DFT results

[PET-OMat-S (machine-learned potential)] HfTaN₂ (P6̄m2, no. 187): volume = 11.1 Å³ per atom
[MACE-MPA-0 (machine-learned potential)] Ca₂ZrTiO₆ (P4mm, no. 99) (remark: doubtful: it relaxed to a cell whose proportions differ from the given one's by over 8%): c11 = 187.9 GPa, c12 = 33.66 GPa, c13 = 49.78 GPa, c33 = 61.86 GPa, c44 = -56.42 GPa
[PBEsol] Hg₄S₂SeTe (P1, no. 1), P1 atomic arrangement with 58% mixed pairs: heat of formation = -0.16 eV per atom
[r²SCAN] NiTiF₆ (Fm3̄m, no. 225), constrained to the NiZrF₆ lattice: maximum site-projected spin moment = 1.825 Bohr magnetons
[PBEsol] InGaP₂ (P4̄m2, no. 115), constrained to the InAlP₂ lattice: CBM effective mass = 0.08 mₑ; vs experiment: InGaP2 (alloy, F-43m): electron mass 0.092 m_e (film, optically detected cyclotron resonance)
[MACE-MPA-0 (machine-learned potential)] FeCoAl₂As₂ (R3̄m, no. 166): heat of formation = -0.27 eV per atom
[PBEsol] CdZn₄S₅ (R3m, no. 160), biaxially strained by +2.4% in the (101̄0) plane, cell otherwise fixed: theoretical band gap Eg = 1.31 eV; vs experiment: CdZn4S5 (alloy, F-43m): band gap 3.25 eV (film, 190 nm, optical absorption)
[PBEsol] gaspéite (NiCO₃), -0.5% biaxial strain parallel to (0001): maximum site-projected spin moment = 1.515 Bohr magnetons; vs experiment: NiCO3 (R-3c): ordered moment 1.9 μB (for Ni, at 4.5 K, by neutron diffraction, on a powder)
[r²SCAN] Co2Cu3Al5 (P4/mmm): maximum site-projected spin moment = 0.696 Bohr magnetons
[r²SCAN] Si₁₁C (Pm, no. 6), -0.5% biaxial strain parallel to (001): volume = 18.1 Å³ per atom
[r²SCAN] AuIn₂Sn₂Sb (R3m, no. 160), -1.2% biaxial strain parallel to (0001) (remark: doubtful): E_strain = 1.626 meV atom⁻¹
[r²SCAN] TiSnSe₄ (Imma, no. 74): density of electronic states g(E) within roughly 0.4 eV on either side of the Fermi level = 0.253 states/eV per atom